{"formula": "NiO", "case": "sheet, +2% biaxial strain in its plane", "xc": "rigid-ion Morse (force field)", "remark": "without LO-TO splitting", "highest phonon wavenumber at q = 0 (without LO–TO splitting) [cm-1]": 502}
{"formula": "CdF₂", "sg": "P4₂/mnm, No. 136", "xc": "PBE+U", "remark": "without LO-TO splitting", "highest phonon wavenumber at q = 0 (without LO–TO splitting) [cm-1]": 431, "expt.": "CdF2 (Fm-3m): highest zone-centre phonon = 315 cm⁻¹ (300 K, Raman scattering)"}